First-principles data

Formula, Symmetry, System, Method, Volume [A^3/atom], observed
Ca2Co3Ag, R-3m, -, MACE-MPA-0 (machine-learned potential), 17.3, -
RhNb, "P4/mmm, No. 123", -, optB88-vdW, 15.9, volume 15.38 Å³/atom (diffraction)
MnCdS₂, "Cm, No. 8", +1% isotropic strain within the (100) plane, MACE-MPA-0 (machine-learned potential), 24.6, -
Ba2Cu4Sn3Bi, P-4m2, -2% biaxial strain in the (100) plane, DFT (PBEsol), 22.8, -
Y5AgSe8, I-4, -, r2SCAN meta-GGA, 23.7, -
PbCN₂, "P6₃/mmc, No. 194", -, DFT (PBEsol), 17.1, PbCN2 (Pna21): volume 15.75 Å³/atom (diffraction)
corundum-type V₂O₃, -, +0.5% isotropic strain within the (112̄0) plane, MS-B86bl, 10.3, unstrained V2O3 (R-3c): volume 9.88 Å³/atom (diffraction)
BiTaNa₂Se₆, "R3̄, No. 148", -, DFT (PBEsol), 25.8, -
TiO₂, "P6₃/mmc, No. 194", -, r2SCAN meta-GGA, 24.3, TiO2 (P42/mnm): volume 10.41 Å³/atom (diffraction)
GaNi₂Fe, "P4/mmm, No. 123", P = 2.5 GPa, rVV10, 11.8, -
Gd2CuO4, I4/mmm, -, DFT (PBEsol), 12.5, volume 12.85 Å³/atom (diffraction)
bcc Ti, -, -, DFT (PBEsol), 16.5, "volume 17.68 Å³/atom (298 K, diffraction)"
AuLiBr₂, "R3̄m, No. 166", -, DFT (PBEsol), 25.5, -
Mg5Zr4, I4/mmm, -, MACE-MPA-0 (machine-learned potential), 22.7, -
LaIrAs, I41md, -4.5% uniaxial strain along [100], MACE-MPA-0 (machine-learned potential), 22.0, -
Sr4Ag3Sn, Pmm2, -, DFT (PBEsol), 31.3, -